DFT results

When triuranium silicide in C2/m, #12 is calculated with r²SCAN, the bulk modulus is 127 GPa. Experiment gives U3Si (I4/mcm) a bulk modulus of 101.8 GPa.
We ran r²SCAN on Ba2SrFeN3 in P-1, #2 and found that its formation energy is -0.75 eV per atom.